Computed values

| Formula | Symmetry | Case | Theory | Remark | Result | observed |
|---|---|---|---|---|---|---|
| am-InGaZnO₄ | - | O atom (neighbours Ga at 1.91 Å (which has 5 O), Zn at 2.01 Å (5 O), In at 2.08 Å (4 O); 2.61 Å from the defect) at an O vacancy (charge 0; the missing O was bonded to 2 In, 1 Ga and 1 Zn; nearest metals In at 1.8 Å, Zn at 1.9 Å, Ga at 2.2 Å, In at 2.7 Å and Zn at 3.2 Å), broadened by 1 eV, energy scale aligned to the experimental peak of ZnO | LAK with a full core hole on r2SCAN geometries | such values missed their lab check; a learned potential made the glass | E_onset (O K-edge, σ = 0.25 Mb) 531.19 eV; absorption-weighted mean photon energy ⟨E⟩ at the O K edge from 528 to 548 eV 538.44 eV; 1st peak energy in O K-XANES (of 3 peaks) 533.5 eV; absorption peak position E_peak at the O K edge (peak 2 of 3) 539.6 eV; energy of the 3rd of 3 absorption maxima at the oxygen K edge 545.5 eV | - |
| SiH2(NMe2)2 adsorbed on Ru(0001), with a quarter layer of O in hcp hollows (2×2) | - | coverage 0.99 per nm², intact | r2SCAN+rVV10 | at best metastable, as a reacted form is lower in r2SCAN+rVV10; a bond of the surface opens | energy cost of deforming the surface to its adsorbed geometry 2.62 eV; E_def(adsorbate) 4.59 eV; adsorbate-slab interaction energy, excluding deformation energies -10.07 eV; ΔEc,nl on adsorption (nonlocal dispersion term) -1.01 eV | - |
| acid dissociation [WO(C₄H₄O₆)(OH)₂(H₂O)] ⇌ [WO₂(C₄H₄O₆)(OH)]⁻ + H₂O + H⁺ in aqueous solution | - | ligand, in any protonation state: L-tartrate | ωB97M-V/SMD//B3LYP-D4 with 12 explicit outer waters | this method missed its lab check; the method's mean absolute error on like measurements is 1.6 log units | pK_a at 25 °C -0.4; standard Gibbs free energy of reaction at 25 °C -2.3 kJ mol⁻¹ | - |
| 4H-SiC | P63mc | interstitial O next to interstitial O, 4H polytype, charge 0, Cs symmetry | PBEsol at r2SCAN's lattice | - | minimum O-C bond distance at the defect site 1.389 Å; 2nd shortest O–C bond length at the defect 1.419 Å | - |
| amorphous In-Ga-Zn oxide (In:Ga:Zn = 1:1:2) | - | In atom (neighbours O at 2.13, 2.13, 2.20, 2.21, 2.21 and 2.38 Å; nearest metal Zn at 2.94 Å; 4.74 Å from the defect) at an O vacancy (charge +1; the missing O was bonded to 1 Ga and 2 Zn; nearest metals Ga at 1.8 Å, Zn at 2.0 Å, Zn at 2.4 Å, Zn at 3.5 Å and Zn at 3.7 Å) | HSE06 on r2SCAN geometries | not checked against measurements; a learned potential made the glass; this method's Ga and In couplings were 30 to 70% too small in two measured radicals; the isotropic part lacks core polarization; this form is never the stable one in HSE06 | isotropic ¹¹⁵In HFCC 78.7 MHz; smallest-magnitude eigenvalue of the In-115 hyperfine matrix 74.6 MHz; principal value of A(¹¹⁵In) with the second-largest magnitude 75.0 MHz; A_max(¹¹⁵In) (hyperfine principal value of largest magnitude) 86.6 MHz | - |
| amorphous In-Ga-Zn oxide (In:Ga:Zn = 3:1:1) | - | In atom (bonded to 5 O; to 6 O without the defect; 2.72 Å from the defect) at an O vacancy holding two H (charge +2; as one H on metal and a hydroxyl; the missing O was bonded to 3 In; nearest metals In at 1.8 Å, In at 2.5 Å, In at 2.7 Å, Zn at 3.3 Å and In at 3.5 Å) | HSE06 on r2SCAN geometries | such values missed their lab check, which had only other elements; a learned potential made the glass | ¹¹⁵In quadrupolar coupling constant C_Q 378 MHz | - |
| SiCl₄ on monoclinic ZrO₂(001) after fluorination to 7.5 bridging F per square nanometre | - | coverage 0.93 per nm², reacted: split into SiCl3 (on O and Zr) and Cl (on Zr), 1 Si-Cl bond opened | RPBE-D3//r2SCAN+rVV10 | not checked against measurements; other products may be lower | reaction energy for chemisorption from the gas, with reaction at the surface (negative = exothermic) -0.94 eV | - |
| phosphosilicate glass (PSG) with P:Si = 1:8 (Si₃₂P₄O₇₄ model) | - | reaction P-O + HF → P-F + H-O of one molecule with one P-O bond, for one 1.55 Å bond taken as typical, with O (linking 1 P and 1 Si at 147°) displaced from the attacked P (4-fold coordinated by O) | rev-vdW-DF2 on r2SCAN+rVV10 geometries | barely checked against measurements; the glass is a bond-switching model; other bonds change too; probably about 0.2 eV too low, to judge by coupled cluster on molecules; the highest of 3 saddles; the H passes by way of another atom; a higher saddle may lie on the way | transition-state energy relative to the gas-phase molecule and pristine glass 0.89 eV; activation energy Ea from the lowest-energy pre-reaction state at the bond 1.39 eV | - |
| Ni substituting for Si at the asymmetric 104° grain boundary (2 -3 5)/(-1 0 -1) in MnP-type NiSi | - | lowest-energy configuration found, 3.16 antisites/nm² | r2SCAN + Landauer transport | this method missed its lab check on pure metals' clean boundaries; includes any change in the boundary's own structure; a lower structure may exist; may not be converged | additional specific resistance due to the solute -0.124 fΩ m² | - |
| W(110) (clean surface) | - | Si atom (bonded to 3 H and N, and to 2 W of the surface) of intact adsorbed trisilylamine, adsorbate coverage of 0.88 per nm² | PBEsol ΔSCF on r2SCAN+rVV10 geometries | its lab check passed, but had no case like this; partly dissociated, with a bond stretched by over 18%; at best metastable, as a reacted form is lower | Si 2p3/2 core-electron binding energy (CEBE) from EF on a scale anchored to one measured line 100.50 eV | - |
| orthorhombic BiReO₄ | Cmcm | setting with a shortest and b longest | DFT (r2SCAN) | - | unit cell dimension a 3.834 Å; unit-cell edge length b 15.000 Å; cell length c 5.544 Å | a = 3.839, b = 14.914, c = 5.534 Å (diffraction, on the paper's own axes) |
| gaseous V(SH)3⁻ | - | quartet, anion of: tris(sulfanyl)vanadium | ωB97X-D3(BJ) | - | zero-point energy correction 0.714 eV; minimum harmonic frequency ω_min 45 cm^-1; highest normal-mode frequency (harmonic) 2726 cm^-1 | - |
| amorphous SiO2 | - | reaction Si-O + H2O → Si-OH + H-O of one molecule with one Si-O bond, at one 1.61 Å bond picked for a low transition state, with the attacked Si bonded to 4 O, and the leaving O to 2 Si at an angle of 132° to the bond | r2SCAN+rVV10 | a learned potential made the glass | ZPE(pre-reaction complex) − ZPE(free molecule) − ZPE(empty glass) 0.06 eV; zero-point vibrational energy correction to the reaction energy (isolated molecule and bare glass as reactants) 0.10 eV | - |
| CF3COOH adsorbed on bare Cu2O(111) | - | coverage 0.81 per nm², intact | r2SCAN+rVV10 | not checked against measurements; at best metastable, as a reacted form is lower in r2SCAN+rVV10 | adsorption energy, defined as E(adsorbate/surface) − E(surface) − E(free adsorbate) -0.91 eV | - |
| hexagonal MoNiP | P-62m | crystal structure from r2SCAN | r2SCAN + Boltzmann transport with a constant mean free path | this method missed its lab check | normal Hall coefficient at 295 K (low field along a, negative for n-type conduction) -5.68 ×10⁻¹⁰ m³/C; weak-field ordinary Hall constant at 295 K for a c-axis field (positive if hole-like) -6.01 ×10⁻¹⁰ m³/C; orientation-averaged normal Hall coefficient at 295 K (low field, negative for n-type conduction) -5.79 ×10⁻¹⁰ m³/C | - |
| cubic TiC | Fm-3m | randomly placed H atoms on C sites, 12.0 defects per 100 lattice sites, i.e. 24% of the C sublattice | DFT (PBEsol) | - | N(EF) 0.35 states/(eV atom) | - |
| Rb dissolved interstitially in amorphous silicon nitride SiN:H with 20% H | - | q = +1, ensemble mean over amorphous models, lowest-energy site in each | DFT (r2SCAN) | this method missed its lab check; the glass is a bond-switching model; the guest binds to a flaw of the glass in some cells | shortest interatomic distance from Rb 2.58 Å | - |
| magnesium-doped InP (F-43m) with a dopant concentration of 6.1×10²⁰ atoms/cm³ (3.12% of the indium replaced) | - | periodic doping, neutral charge state, lattice vectors held at pristine r2SCAN+rVV10 values, SOC off | DFT (r2SCAN) | not checked against measurements | number of valence-band holes per acceptor 1 | - |
| fluorinated monoclinic HfO2(-111), with 18.3 F per nm² | - | one impact of a neutral 5 eV H atom, incident along the normal, aimed at a point 0.1 Å from the highest Hf atom, on a line that passes 0.54 Å from F 1.8 Å above the top and 0.10 Å from Hf at the top, slab at 0 K, at the moment of the greatest force on the projectile | r2SCAN molecular dynamics | one trajectory, not a mean | force acting on the projectile 17.3 eV/Å; nearest-neighbour projectile–F separation dNN 0.77 Å; depth of the incident particle beneath the highest host atom (negative when above) -2.22 Å | - |
| freestanding (112)-oriented tetragonal Hf₀.₅Zr₀.₅O₂ (P42/nmc) thin film with a thickness of 8 cation layers | - | indices in the a, b, c = 3.6, 3.6, 5.2 Å setting, Hf/Zr alternating plane by plane, after adsorption of 5 H₂O per side per 37 Å² cell | r2SCAN+rVV10 | not checked against measurements; the film left that phase as it relaxed, and what it became depends on the search | average metal–oxygen bond distance for surface O bonded to 3 cations 2.09 Å; average Bader charge on surface O atoms bonded to 3 cations -1.31 e; mean cation–OH bond distance for 1-fold coordinated OH at the surface 2.13 Å; average Bader charge on surface OH species coordinated to 1 metal atom -0.69 e; mean bond distance from surface OH to its 2 neighbouring cations 2.19 Å; mean Bader charge of surface μ_2-OH -0.70 e | - |
| solid Mo(C4H6)3 (C4H6 has SMILES C=CC=C) | - | molecular solid with P63/m symmetry, 2-formula-unit primitive cell, idealized ordered version of a disordered crystal | rev-vdW-DF2 | this method missed its lab check on differences between like compounds; this functional's sublimation energies depend on the pseudopotentials | electronic sublimation energy (no vibrational corrections) 96.0 kJ mol⁻¹; enthalpy of sublimation at 298 K 91.2 kJ mol⁻¹; cohesive energy of the crystal relative to unrelaxed molecules 96.8 kJ mol⁻¹; single-molecule energy change on optimisation in vacuo from the solid-state geometry -0.9 kJ mol⁻¹ | - |
| Ag_4 cluster on 1L-WS₂ | - | lowest-energy isomer identified, without surface reaction | rev-vdW-DF2 | the same calculation in r2SCAN+rVV10 missed its lab check; a cluster changed between flat and heaped in this method | average adatom–adatom binding energy per atom of the cluster, isolated-adatom reference (positive = attractive) 0.90 eV; reaction energy for cluster(N) → cluster(N−1) + isolated adatom, all adsorbed 1.38 eV; formation energy per metal atom (reference: bulk metal) 1.29 eV; average energy per atom needed to remove all atoms of the cluster from the surface to vacuum as free atoms 1.48 eV; splitting energy into 2-atom + 2-atom adsorbed clusters 1.11 eV | - |
| gas-phase ligand exchange Ru(C2H5)Cp(CO)2 + Al(CH3)2Cl → RuCpCl(CO)2 + Al(C2H5)(CH3)2 | - | - | ωB97X-D3(BJ) | - | length of the new ruthenium–chlorine bond in the first reaction product 2.37 Å; Mayer bond order of the first product's new ruthenium–chlorine bond 0.89; Hirshfeld charge q(Ru) in the first product 0.33 e; d(Al–C) of the new bond in the second product 1.96 Å; Mayer bond order between the newly bonded Al and C atoms in the second product 1.01; net charge on Al in the second product from Hirshfeld population analysis 0.58 e | - |
| Al(111) (clean surface) | - | C atom (in CH3; bonded to 3 H, and to Al of the surface) of the adsorbed product of the step SiMe3* → SiMe2* + Me* (earlier: SiMe3(NMe2) dissociates at its bond to NMe2), adsorbate coverage of 0.91 per nm² | RPBE ΔSCF on r2SCAN+rVV10 geometries | not checked against measurements; the product may have lower forms | shift in carbon 1s binding energy, after adding the work function of the surface without adsorbate, from that of C bonded to 3 H and one Si in N,N-dimethyltrimethylsilylamine vapour -2.19 eV | - |